formula & symmetry & system & functional & remark & result & lab value \\
\hline
barium calcium ruthenium oxide (Ba2CaRuO6) & I4/m, tetragonal & - & DFT-PBEsol & not the ground state & lattice constant a 5.845 Å; lattice constant c 8.310 Å; density 5.986 g/cm³; mean distance to the nearest neighbour 2.121 Å; mean distance from Ba to its 12 nearest neighbours 2.935 Å & - \\
ordered Ta1.5Nb2.5Au & Amm2, orthorhombic & at 2 GPa & DFT-r2SCAN & - & lattice constant a 3.457 Å; lattice constant b 4.415 Å; lattice constant c 23.08 Å; density 13.21 g/cm³; mean distance to the nearest neighbour 2.804 Å; shortest distance from Nb to its first shell of neighbours 2.804 Å & - \\
Br4 Cs2 I2 Mn1 Sr1 & I4/mmm, tetragonal & - & DFT-HSE06 & - & lattice constant a 8.045 Å; lattice constant c 12.38 Å; density 4.068 g/cm³; mean distance to the nearest neighbour 3.038 Å & - \\
4H-ZnS & P63mc & - & DFT-PBEsol & - & lattice constant a 3.787 Å; lattice constant c 12.40 Å; density 4.204 g/cm³; mean distance to the nearest neighbour 2.320 Å; shortest distance from S to its first shell of neighbours 2.319 Å; longest distance from S to its first shell of neighbours 2.325 Å & a = 3.814, c = 12.46 Å (4H); ZnS (wurtzite, P63mc): density = 4.1 g/cm³ (synthetic) \\
LaCeIr2Ga6 & Amm2 & +1% biaxial strain in the (001) plane & DFT-r2SCAN & - & lattice constant a 6.131 Å; lattice constant b 6.134 Å; lattice constant c 10.43 Å; density 9.162 g/cm³; mean distance to the nearest neighbour 2.597 Å; shortest distance from La to its first shell of neighbours 3.218 Å & - \\
ordered AgBr0.5I1.5 & Pm, monoclinic & - & r2SCAN+D3(BJ) & - & lattice constant a 7.373 Å; lattice constant b 3.934 Å; lattice constant c 7.593 Å; density 5.759 g/cm³; mean distance to the nearest neighbour 2.732 Å; mean distance from I to its 2 nearest neighbours 2.772 Å & - \\
thortveitite-type scandium pyrogermanate & - & +0.75% biaxial strain in the (100) plane & DFT-HSE06 & - & lattice constant a 6.502 Å; lattice constant b 8.785 Å; lattice constant c 4.960 Å; density 4.177 g/cm³; mean distance to the nearest neighbour 1.806 Å; shortest distance from Ge to its first shell of neighbours 1.722 Å & - \\
ordered Sc0.75Al0.25N & R-3m, rhombohedral & - & DFT-PBEsol & - & lattice constant a 3.097 Å; lattice constant c 30.16 Å; density 4.333 g/cm³; mean distance to the nearest neighbour 2.174 Å & - \\
Ti & P6/mmm & -1.5% uniaxial strain along [0001] & DFT-r2SCAN & - & lattice constant a 4.580 Å; lattice constant c 2.782 Å; density 4.718 g/cm³; mean distance to the nearest neighbour 2.690 Å; shortest distance from Ti to its first shell of neighbours 2.644 Å; longest distance from Ti to its first shell of neighbours 2.988 Å & unstrained Ti (α, hexagonal close-packed, P63/mmc): density = 4.51 g/cm³ (298 K); unstrained Ti (ω, P6/mmm): a = 4.625, c = 2.813 Å \\
La-Y-Al compound LaY2Al9 & R-3m, rhombohedral & - & DFT-r2SCAN & - & lattice constant a 5.613 Å; lattice constant c 26.33 Å; density 3.881 g/cm³; mean distance to the nearest neighbour 2.838 Å & - \\
beta-zirconium monosilicide & Cmcm, orthorhombic & - & DFT-r2SCAN & - & lattice constant a 3.773 Å; lattice constant b 9.945 Å; lattice constant c 3.756 Å; density 5.623 g/cm³; mean distance to the nearest neighbour 2.591 Å & a = 3.752, b = 9.9, c = 3.749 Å (powder, Debye-Scherrer X-ray diffraction, on the paper's own axes); ZrSi (phase not stated): density = 5.56 g/cm³ (X-ray) \\
BiSbSTe2 & Cm & +1% uniaxial strain along [010] & r2SCAN+D3(BJ) & - & lattice constant a 20.22 Å; lattice constant b 4.242 Å; lattice constant c 7.281 Å; density 6.628 g/cm³; mean distance to the nearest neighbour 2.895 Å; shortest distance from Te to its first shell of neighbours 2.919 Å & - \\
ZnCd2Se3 & P3m1 & -3% uniaxial strain along [0001] & DFT-HSE06 & - & lattice constant a 4.272 Å; lattice constant c 20.26 Å; density 5.469 g/cm³; mean distance to the nearest neighbour 2.550 Å; shortest distance from Cd to its first shell of neighbours 2.620 Å; longest distance from Cd to its first shell of neighbours 2.631 Å & - \\
A15 V3Ir & - & +2.4% biaxial strain in the (111) plane & DFT-r2SCAN & - & lattice constant a 4.800 Å; density 10.38 g/cm³; mean distance to the nearest neighbour 2.463 Å; shortest distance from V to its first shell of neighbours 2.400 Å; longest distance from V to its first shell of neighbours 2.982 Å; strain normal to the (111) plane -2.093 % & unstrained V3Ir (Pm-3n): a = 4.788 Å (experimental value quoted from ICSD 104591) \\
Ag2HgSiSe4 & I-42m & - & DFT-r2SCAN & - & lattice constant a 5.862 Å; lattice constant c 12.04 Å; density 6.100 g/cm³; mean distance to the nearest neighbour 2.433 Å; shortest distance from Se to its first shell of neighbours 2.294 Å; longest distance from Se to its first shell of neighbours 2.714 Å & - \\
Cs3RbAs4H4 & P1 & - & DFT-HSE06 & - & lattice constant a 6.776 Å; lattice constant b 7.617 Å; lattice constant c 7.629 Å; density 3.664 g/cm³; mean distance to the nearest neighbour 2.048 Å; shortest distance from Cs to its first shell of neighbours 3.055 Å & - \\
Pt-In compound Pt5In & P-62m, hexagonal & - & DFT-r2SCAN & - & lattice constant a 4.877 Å; lattice constant c 4.653 Å; density 18.88 g/cm³; mean distance to the nearest neighbour 2.793 Å; shortest distance from Pt to its first shell of neighbours 2.769 Å; longest distance from Pt to its first shell of neighbours 2.912 Å & - \\
AgAuCl4 (silver tetrachloroaurate) & C2/c, monoclinic & -1% biaxial strain in the (001) plane & r2SCAN+D3(BJ) & - & lattice constant a 12.30 Å; lattice constant b 4.027 Å; lattice constant c 13.14 Å; density 5.135 g/cm³; mean distance to the nearest neighbour 2.370 Å; shortest distance from Au to its first shell of neighbours 2.305 Å & AgAuCl4 (C2/c): b = 4.101 Å (on the paper's own axes) \\
ordered Ga0.4Al0.6N & I4/mmm, tetragonal & at 6 GPa & DFT-r2SCAN & - & lattice constant a 2.889 Å; lattice constant c 20.45 Å; density 5.650 g/cm³; mean distance to the nearest neighbour 2.021 Å; shortest distance from N to its first shell of neighbours 1.988 Å; longest distance from N to its first shell of neighbours 2.066 Å & - \\
Ge1 O6 Si1 Sr2 & P21, monoclinic & - & DFT-r2SCAN & - & lattice constant a 4.420 Å; lattice constant b 12.18 Å; lattice constant c 5.439 Å; density 4.218 g/cm³; mean distance to the nearest neighbour 1.823 Å; β of the conventional cell 90.31 ° & - \\
alpha-VIr & Cmmm, orthorhombic & -1.2% uniaxial strain along [010] & DFT-r2SCAN & - & lattice constant a 5.776 Å; lattice constant b 6.647 Å; lattice constant c 2.817 Å; density 14.94 g/cm³; mean distance to the nearest neighbour 2.480 Å; shortest distance from Ir to its first shell of neighbours 2.628 Å & VIr (Cmmm): a = 5.791, b = 6.756, c = 2.796 Å (diffraction, on the paper's own axes) \\
MgV2S6 & C2/m & +3% biaxial strain in the (001) plane & DFT-r2SCAN & - & lattice constant a 12.15 Å; lattice constant b 4.320 Å; lattice constant c 8.357 Å; density 2.459 g/cm³; mean distance to the nearest neighbour 2.201 Å; shortest distance from S to its first shell of neighbours 2.072 Å & - \\
indium gallium arsenide (InGa2As3) & Pmm2, orthorhombic & - & DFT-r2SCAN & - & lattice constant a 4.105 Å; lattice constant b 12.34 Å; lattice constant c 5.818 Å; density 5.396 g/cm³; mean distance to the nearest neighbour 2.487 Å & - \\
Nb-Mo-Cu-Al compound NbMoCu2Al4 & P-4m2, tetragonal & - & DFT-r2SCAN & - & lattice constant a 3.671 Å; lattice constant c 8.657 Å; density 6.032 g/cm³; mean distance to the nearest neighbour 2.596 Å & - \\
NiAgCu3 & Imm2 & +1.5% biaxial strain in the (001) plane & DFT-r2SCAN & - & lattice constant a 2.744 Å; lattice constant b 3.350 Å; lattice constant c 13.62 Å; density 9.473 g/cm³; mean distance to the nearest neighbour 2.510 Å; shortest distance from Ag to its first shell of neighbours 2.662 Å & - \\
Ag1 B1 Se2 & Cc, monoclinic & at 4 GPa & DFT-r2SCAN & - & lattice constant a 4.136 Å; lattice constant b 13.97 Å; lattice constant c 5.896 Å; density 5.767 g/cm³; mean distance to the nearest neighbour 2.095 Å; shortest distance from Ag to its first shell of neighbours 2.624 Å & - \\
Mg1 Se1 Te2 Zn2 & I-4m2, tetragonal & - & DFT-HSE06 & - & lattice constant a 4.301 Å; density 4.764 g/cm³; mean distance to the nearest neighbour 2.607 Å; mean distance from Mg to its 4 nearest neighbours 2.761 Å & - \\
ordered PbSe0.8Te0.2 & C2/m, monoclinic & +0.75% uniaxial strain along [001] & DFT-HSE06 & - & lattice constant a 14.62 Å; lattice constant b 4.401 Å; lattice constant c 10.90 Å; density 8.069 g/cm³; mean distance to the nearest neighbour 3.083 Å; shortest distance from Te to its first shell of neighbours 3.200 Å & - \\
Au-In compound AuIn & P63/mmc, hexagonal & - & DFT-r2SCAN & - & lattice constant a 4.284 Å; lattice constant c 5.634 Å; density 11.56 g/cm³; mean distance to the nearest neighbour 2.832 Å & - \\
Pt2 Se4 Te2 Ti1 & P-3m1, trigonal & - & r2SCAN+D3(BJ) & - & lattice constant a 3.790 Å; lattice constant c 16.60 Å; density 8.116 g/cm³; mean distance to the nearest neighbour 2.585 Å; shortest distance from Pt to its first shell of neighbours 2.546 Å; longest distance from Pt to its first shell of neighbours 2.626 Å & - \\
KZnAs & P4/nmm & - & DFT-HSE06 & - & lattice constant a 4.333 Å; density 4.032 g/cm³; mean distance to the nearest neighbour 2.846 Å & - \\
magnesium yttrium platinum silicide (Mg3Y3PtSi2) & P-62m, hexagonal & - & DFT-r2SCAN & - & lattice constant a 7.233 Å; lattice constant c 4.246 Å; density 5.100 g/cm³; mean distance to the nearest neighbour 2.844 Å & - \\